## chalcopyrite silver gallium telluride, -2.25% uniaxial strain along [110], other dimensions held
GGA-PBEsol results
remark: without LO-TO splitting
highest-frequency Γ mode without LO–TO splitting: 208 cm-1

## orthorhombic tin dioxide (SnO2) in #61, +0.5% biaxial strain in the (001) plane
SevenNet-l3i5 (machine-learned potential) results
remark: without LO-TO splitting
highest-frequency Γ mode without LO–TO splitting: 647 cm-1
measured: unstrained SnO2 (rutile, P42/mnm): highest zone-centre phonon = 779.5 cm⁻¹ (powder, 80 K, Raman spectroscopy)

## Pd2Cl5F3 in Cm, -3.6% biaxial strain in the (001) plane
CHGNet 0.3.0 (machine-learned potential) results
remark: without LO-TO splitting
highest-frequency Γ mode without LO–TO splitting: 478 cm-1

## InAlPSb in P2221
r²SCAN results
remark: without LO-TO splitting
highest-frequency Γ mode without LO–TO splitting: 368 cm-1